Calculated properties

PtSe2 (platinum diselenide) (No. 164) was studied in vdW-DF-cx, where its V/N equals 20.0 Å3/atom. Experimentally, it has a volume of 20.18 Å³/atom (diffraction). TmIn3 (Pm-3m) was studied in PBEsol, where its V/N equals 23.3 Å3/atom. Measurements on it find a volume of 23.53 Å³/atom (diffraction). zinc-blende indium(III) antimonide was studied in PBE, where its V/N equals 36.5 Å3/atom. In experiments on InSb (F-43m), the volume is 33.98 Å³/atom (diffraction). Within HSE06, bcc tungsten is found to have a V/N of 15.8 Å3/atom. When it is measured, the volume is 15.85 Å³/atom (diffraction). beta-lithium aluminide (No. 227) was studied in HSEsol, where its V/N equals 15.7 Å3/atom. Within r2SCAN+rVV10, K2Ca(CO3)2 (R-3m) is found to have a V/N of 13.4 Å3/atom. As measured, it has a volume of 13.83 Å³/atom (diffraction). Within r2SCAN+rVV10, tetragonal perovskite BTO is found to have a V/N of 12.8 Å3/atom. Measurements on it find a volume of 12.86 Å³/atom (diffraction). Bi12SiO20 (bismuth silicon oxide) (No. 197) was studied in PBE0, where its V/N equals 15.9 Å3/atom. In the lab, Bi12SiO20 (I23) shows a volume of 15.63 Å³/atom (diffraction). Within vdW-DF-cx, Ba5(BO3)3F (Pnma) is found to have a V/N of 15.8 Å3/atom. When Ba5(BO3)3F (Pnma) is measured, the volume is 16.12 Å³/atom (293 K, diffraction). half-Heusler SnCoTi was studied in PBE, where its V/N equals 17.6 Å3/atom. Experimentally, it has a volume of 17.97 Å³/atom (diffraction). Within PBE, CrB (chromium monoboride) (No. 63) is found to have a V/N of 8.3 Å3/atom. In the lab, it shows a volume of 8.55 Å³/atom (diffraction). CsCl-type RhHf was studied in vdW-DF-cx, where its V/N equals 16.9 Å3/atom. Experimentally, it has a volume of 16.80 Å³/atom (diffraction). PbLi2GeS4 (No. 121) was studied in BEEF-vdW, where its V/N equals 21.7 Å3/atom. Within BEEF-vdW, Ca2N (dicalcium nitride) (No. 166) is found to have a V/N of 24.3 Å3/atom. When it is measured, the volume is 24.02 Å³/atom (298 K, diffraction). Within HSE06, rock-salt titanium mononitride (No. 225) is found to have a V/N of 9.3 Å3/atom. Experimentally, TiN (Fm-3m) has a volume of 9.51 Å³/atom (diffraction). Within PBEsol, α-stannous oxide is found to have a V/N of 17.2 Å3/atom. In the lab, it shows a volume of 18.13 Å³/atom (296 K, diffraction). defect chalcopyrite zinc gallium selenide (No. 82) was studied in r2SCAN+D3, where its V/N equals 23.7 Å3/atom. Within RPBE, B2 AgMg is found to have a V/N of 19.3 Å3/atom. When it is measured, the volume is 18.00 Å³/atom (diffraction). Within r2SCAN0, Sn2BaS5 (No. 56) is found to have a V/N of 25.8 Å3/atom. In the lab, Sn2BaS5 (Pccn) shows a volume of 25.21 Å³/atom (293 K, diffraction). Ni3Ti-type Pd3Ti was studied in OFR2, where its V/N equals 14.5 Å3/atom. When Pd3Ti (Pm-3m) is measured, the volume is 13.94 Å³/atom (diffraction). Bi12GeO20 (I23) was studied in r2SCAN, where its V/N equals 16.1 Å3/atom. Experiment gives Bi12GeO20 (I23) a volume of 15.82 Å³/atom (diffraction). GaMnNi2 (No. 225) was studied in vdW-DF-cx, where its V/N equals 11.8 Å3/atom. cotunnite-type calcium hydride was studied in SCAN, where its V/N equals 11.7 Å3/atom. Measurements on it find a volume of 12.23 Å³/atom (293 K, diffraction). Within vdW-DF-cx, Ba3Dy2P4S16 (Pbcn) is found to have a V/N of 24.1 Å3/atom. In the lab, Ba3Dy2P4S16 (Pbcn) shows a volume of 24.72 Å³/atom (293 K, diffraction).